Computed values

Compound & Space group & Case & Theory & Remark & Volume per atom [Å³/atom] & observed \\
\hline
TiS2 & P63/mmc & -0.5% uniaxial strain along [0001] & GFN1-xTB (tight binding) & doubtful: it relaxed to a cell whose proportions differ from the given one's by over 8% & 17 & unstrained TiS2 (C2/m): volume = 39.12 Å³/atom (diffraction) \\
ordered Si$_{0.5}$Ge$_{0.5}$ & P1, #1 & - & SevenNet-0 (machine-learned potential) & doubtful & 21 & - \\
SrSn$_{2}$ & P6/mmm, #191 & - & PET-MAD-S 1.6 (machine-learned potential) & - & 33 & - \\
BiSbSeTe$_{2}$ & Cm, #8 & - & PBE+D3(BJ) & - & 31 & - \\
SnBi & Cmce, #64 & ε_[010] = -2.25%, uniaxial & GGA-PBE & - & 30 & - \\
hexagonal Ni$_{2}$In & - & under 4 GPa pressure & PET-OMat-S (machine-learned potential) & - & 14 & Ni2In (P63/mmc) at ambient pressure: volume = 12.97 Å³/atom (diffraction) \\
AlBN$_{2}$ & P3m1, #156 & - & GGA-PBEsol & - & 8 & - \\
ZrSnO$_{4}$ & P$\bar{4}$m2, #115 & - & PET-OMat-S (machine-learned potential) & - & 12 & - \\
CrNbCSi & R3m, #160 & - & GGA-PBEsol & - & 12 & - \\
Pb$_{2}$HfSnO$_{6}$ & P4/m, #83 & - & GGA-PBEsol & - & 14 & - \\
BaCuPbO4 & I4mm & +1.5% biaxial strain in the (100) plane & GGA-PBEsol & - & 14 & - \\
CaSnS2 & R-3m & - & GGA-PBE & - & 24 & - \\
ordered Ge$_{0.25}$Si$_{0.75}$ & P$\bar{4}$m2, #115 & biaxial ε$_{∥}$ = -1.5%, (100) plane & r²SCAN & - & 20 & - \\
Mg$_{3}$F$_{2}$Br$_{4}$ & I4/mmm, #139 & biaxial ε$_{∥}$ = +2.4%, (001) plane & GGA-PBEsol & - & 26 & - \\
Fe$_{2}$CoPtNi$_{4}$ & Pmmm, #47 & - & SevenNet-0 (machine-learned potential) & - & 12 & - \\
IrAl$_{3}$ & R$\bar{3}$m, #166 & ε_[1$\bar{1}$00] = -0.8%, uniaxial & r²SCAN & - & 15 & - \\
Ti5NbN6 & P-3m1 & +1.5% uniaxial strain along [1-100] & r²SCAN & - & 10 & - \\
Ca$_{4}$ScV$_{2}$O$_{9}$ & Fmm2, #42 & - & PBE+U & - & 13 & - \\
Ga$_{2}$AlN$_{3}$ & Cmc2$_{1}$, #36 & biaxial ε$_{∥}$ = -0.8%, (001) plane & GGA-PBEsol & - & 11 & - \\
ZrVMo$_{2}$ & P2/m, #10 & - & PET-OMat-S (machine-learned potential) & - & 17 & - \\
CaF2-type NiSi$_{2}$ & - & - & RPBE & - & 14 & volume = 13.17 Å³/atom (diffraction) \\
ordered Sn$_{0.5}$Si$_{0.5}$O$_{2}$ & P6$_{3}$, #173 & under 12 GPa pressure & rigid-ion Morse (force field) & - & 17 & - \\
IrPt & P$\bar{3}$m1, #164 & - & MACE-MPA-0 (machine-learned potential) & - & 15 & - \\
AlIn$_{2}$GaAs$_{4}$ & P$\bar{4}$2m, #111 & ε_[001] = -0.8%, uniaxial & GGA-PBEsol & - & 25 & - \\
NbMoSe$_{4}$ & Cm, #8 & ε_[100] = -0.75%, uniaxial & r2SCAN+D3(BJ) & - & 21 & - \\
C11b MoSi$_{2}$ & - & ε_[001] = -1.2%, uniaxial & PET-MAD-S 1.6 (machine-learned potential) & - & 13 & unstrained MoSi2 (I4/mmm): volume = 13.42 Å³/atom (diffraction) \\
Pb$_{2}$AlNbO$_{6}$ & P4/mmm, #123 & - & GGA-PBEsol & - & 12 & - \\
tetragonal BiOCl & P4/nmm & - & PBE+D3 & - & 19 & volume = 18.52 Å³/atom (diffraction) \\
defect chalcopyrite CdGa$_{2}$Se$_{4}$ & - & - & PET-MAD-S 1.6 (machine-learned potential) & - & 26 & volume = 25.28 Å³/atom (diffraction) \\
Ta$_{2}$Mo$_{2}$Co$_{11}$Ni & Amm2, #38 & - & MACE-MPA-0 (machine-learned potential) & - & 12 & - \\
Zr$_{4}$Mo$_{2}$BN & P$\bar{3}$m1, #164 & - & PET-OMat-S (machine-learned potential) & - & 17 & - \\
LiY$_{3}$Pd$_{2}$Zn$_{2}$ & R$\bar{3}$m, #166 & - & revPBE & - & 23 & - \\